Simulation summary

monoclinic Ni7Ge3 (#12) | anisotropic Eliashberg theory in r²SCAN | superconducting temperature by anisotropic Eliashberg theory in r2SCAN: 0.0 K
rhombohedral Ge2Te3 (#166) | vdW-DF-cx | volume: 26.6 Å³/atom
Ta2B (I4/mcm) | DFT (r2SCAN) | root-mean-square Fermi velocity: 5.01 10⁵ m/s | plasma frequency along a: 3.68 eV | plasma frequency along b: 3.68 eV | plasma frequency along c: 6.03 eV
orthorhombic MnPdO4 (#65) | DFT (r2SCAN) | formation energy: -1.19 eV/atom
monoclinic Cu2HgGeTe2Se2 (#5) | hybrid DFT (HSE06) | calculated band gap: 0.38 eV
trigonal Nb2CH(10-11) (#156) | DFT (r2SCAN) | surface energy: 1.82 J/m2
pilsenite (Bi4Te3) (#166) | r²SCAN+D4 | volume: 35.0 Å³/atom; vs experiment: volume = 34.22 Å³/atom (diffraction)
CF-type CaAl2O4 | Boltzmann equation in the hybrid HSE06 | share of the lattice thermal conductivity that is tunnelling between modes at 300 K by the Boltzmann equation in HSE06: 5.86 % | ratio of the best direction's lattice thermal conductivity to the worst's at 300 K by the Boltzmann equation in HSE06: 2.32 | lattice thermal conductivity in its worst direction at 300 K by the Boltzmann equation in HSE06: 9.26 W/(m K) | mean width of the phonons, as a share of their frequency, in HSE06 at 300 K: 1.1 % | mean lattice thermal conductivity in HSE06 at 300 K: 13.6 W/(m K)
C49 TiSi2 (#63), gap: HSE06 | an index that was given by hand (remark: with an index that was given by hand) | mask's difference in best focus between two pitches: 7.6 nm | thickness for an optical density of 3 at 193 nm: 38 nm | contrast of the mask's dense lines: 92.6 % | film's refractive index n at 193 nm: 1.87 | film's extinction coefficient k at 193 nm: 2.80
K2V3O8 (P4bm), element: O | HSE06, with a core hole | range of the O 1s binding energies over the sites in HSE06: 0.58 eV
Ag2Al2Te3Se (C2) | r²SCAN's bands fitted to HSE06's (with spin-orbit coupling) | band gap of the bands used, in HSE06 with spin-orbit coupling: 1.93 eV
KV3O7 (Pmmn) | DFT (r2SCAN) (remark: the magnetic order is undecided) | largest atomic moment: 0.62 μB | magnetisation: 0.15 T | lead of parallel spins over the best other order: -1 meV per magnetic atom